DFT results

With GGA-PBEsol, we obtain for Ge5SiN8 in I-4 a Θ$_{D}$ (elastic) of 663.4 K. Calculations on ordered GaAs$_{0.75}$Sb$_{0.25}$ in Amm2 with PET-MAD-S 1.6+D3(BJ) (machine-learned potential) yield a Θ$_{D}$ (elastic) of 302.9 K. Calculations on LiBi in P4/mmm with r²SCAN yield a Θ$_{D}$ (elastic) of 156.8 K. Experiment gives it a Debye temperature of 133 K (calorimetric, T^3 term of low-temperature heat capacity in 1 kOe). Calculations on B2 NiAl in Pm$\bar{3}$m with PW91 yield a Θ$_{D}$ (elastic) of 502.9 K. Calculations on Ga2In2AsSb3 in Pm with MACE-MPA-0 (machine-learned potential) yield a Θ$_{D}$ (elastic) of 211.2 K. With SevenNet-0 (machine-learned potential), we obtain for NiAg in R-3m a Θ$_{D}$ (elastic) of 279.2 K. With GGA-PBEsol, we obtain for ordered ZnSe$_{0.5}$Te$_{0.5}$ in R3m a Θ$_{D}$ (elastic) of 244.7 K. Calculations on CuPt-ordered GaP$_{0.5}$As$_{0.5}$ with GGA-PBE yield a Θ$_{D}$ (elastic) of 365.7 K. With GGA-PBEsol, we obtain for ZrNbC$_{2}$ in P4/mmm a Θ$_{D}$ (elastic) of 757.3 K. Calculations on TaZrC$_{2}$ in P4/mmm with GGA-PBE yield a Θ$_{D}$ (elastic) of 636.7 K. With GGA-PBEsol, we obtain for Li$_{2}$BiNbO$_{6}$ in R$\bar{3}$ a Θ$_{D}$ (elastic) of 525.4 K. Calculations on CaCdZn$_{6}$S$_{8}$ in P$\bar{4}$2m with GGA-PBE yield a Θ$_{D}$ (elastic) of 284.7 K. Calculations on IrCu in P$\bar{6}$m2 with GGA-PBE yield a Θ$_{D}$ (elastic) of 325.6 K. With PET-MAD-S 1.6 (machine-learned potential), we obtain for ordered Al$_{0.625}$In$_{0.125}$Ga$_{0.25}$Sb$_{0.25}$As$_{0.75}$ in Pm a Θ$_{D}$ (elastic) of 314.1 K. Calculations on CoFe in Pm$\bar{3}$m with r²SCAN yield a Θ$_{D}$ (elastic) of 549.2 K. With r²SCAN, we obtain for HfTiN2 in P4/mmm a Θ$_{D}$ (elastic) of 646.8 K. With GGA-PBEsol, we obtain for Pb$_{2}$SnTiO$_{6}$ in P4mm a Θ$_{D}$ (elastic) of 359.4 K. Calculations on ordered CuIn$_{0.5}$Ga$_{0.5}$O$_{2}$ in C2/m with GGA-PBEsol yield a Θ$_{D}$ (elastic) of 398.6 K. With PET-OMat-S (machine-learned potential), we obtain for ordered AlAs$_{0.75}$Sb$_{0.25}$ in Amm2 a Θ$_{D}$ (elastic) of 347.5 K. With RPBE, we obtain for SnZnTe$_{2}$ in R$\bar{3}$m a Θ$_{D}$ (elastic) of 189.9 K. Calculations on In3ScN4 in P3m1 with GGA-PBEsol yield a Θ$_{D}$ (elastic) of 390.6 K. With GGA-PBEsol, we obtain for TiTaRu2 in P4/mmm a Θ$_{D}$ (elastic) of 348.9 K. Calculations on ordered Sn$_{2.5}$Ge$_{1.5}$C in Cm with PET-MAD-S 1.6 (machine-learned potential) yield a Θ$_{D}$ (elastic) of 260.1 K. Calculations on CuHfN2 in P3m1 with GGA-PBE yield a Θ$_{D}$ (elastic) of 384.8 K. Calculations on ordered In$_{0.2}$Al$_{0.8}$P$_{0.5}$Sb$_{0.5}$ in Cm with PET-OMAD-S (machine-learned potential) yield a Θ$_{D}$ (elastic) of 308.1 K. With GGA-PBEsol, we obtain for ordered Cd$_{2}$Ge$_{0.5}$Si$_{0.5}$O$_{4}$ in P3m1 a Θ$_{D}$ (elastic) of 304.3 K. Calculations on ZnSiO$_{3}$ in Ibam (started as Ibam) with GGA-PBE yield a Θ$_{D}$ (elastic) of 419.5 K. Calculations on ordered Hg$_{0.25}$Cd$_{0.75}$S$_{0.5}$Se$_{0.5}$ in Pmm2 with GGA-PBEsol yield a Θ$_{D}$ (elastic) of 183.8 K. With MACE-MPA-0 (machine-learned potential), we obtain for CdSnAs$_{2}$ in P$\bar{4}$m2 a Θ$_{D}$ (elastic) of 165.4 K. As measured, CdSnAs2 (chalcopyrite, I-42d) has a Debye temperature of 228 K (ceramic, calorimetric, heat capacity). With GGA-PBE, we obtain for CsCl-type ZrRu a Θ$_{D}$ (elastic) of 379.8 K. Calculations on Cd in R$\bar{3}$m with optB88-vdW yield a Θ$_{D}$ (elastic) of 123.5 K. Measurements on Cd (P63/mmc) find a Debye temperature of 165 K (calorimetric, high-temperature value, T > theta/5). With GGA-PBEsol, we obtain for α-PbO2-type GeO$_{2}$ in Pbcn a Θ$_{D}$ (elastic) of 727.8 K. Experimentally, GeO2 (tetragonal, P42/mnm) has a Debye temperature of 870 K.